DFT results

- BaRhAl6 (P4/mmm): DFT (r2SCAN) lattice constant a 4.368 Å, lattice constant c 8.591 Å
- BPd2Pt6 (No. 225), Zn_{Pt} center, 1/24 substitution: DFT (r2SCAN) lattice constant a 8.059 Å, mean distance from the doped site to its nearest neighbour 2.312 Å, change in volume per atom -0.246 %
- C2N5Ti7 (No. 166): DFT (r2SCAN) lattice constant a 3.011 Å, lattice constant c 51.67 Å
- foordite Nb2O6Sn: hybrid DFT (HSE06) lattice constant a 17.15 Å, lattice constant b 4.873 Å, lattice constant c 5.591 Å; vs observed: Nb2O6Sn (C2/c): a = 17.12 Å (film, 20 nm, X-ray diffraction, on the paper's own axes)
- FeIrSi2Y (No. 119): DFT (r2SCAN) lattice constant a 4.019 Å, lattice constant c 9.690 Å, density 8.342 g/cm³, mean distance to the nearest neighbour 2.483 Å, shortest distance between two atoms 2.329 Å
- In2Pt3 (No. 194), Sn_{In} center (site 1 of 3), 1/16 substitution: DFT (r2SCAN) lattice constant a 5.615 Å, lattice constant c 13.83 Å, mean distance from the doped site to its 6 nearest neighbours 2.703 Å, change in volume per atom 0.099 %
- Co5Fe, thin film exposing the (010) face, slab thickness of about 10 Å: DFT-PBEsol lattice constant a 3.470 Å, lattice constant b 3.471 Å, mean distance to the nearest neighbour 2.431 Å, height between the outermost atoms 8.670 Å
- Co3MoSi5 (No. 119), Ru_{Co} center (next to 8 Si), 1/12 substitution: DFT (r2SCAN) lattice constant a 3.811 Å, lattice constant c 16.48 Å, mean distance from the doped site to its 8 nearest neighbours 2.420 Å, change in volume per atom 1.498 %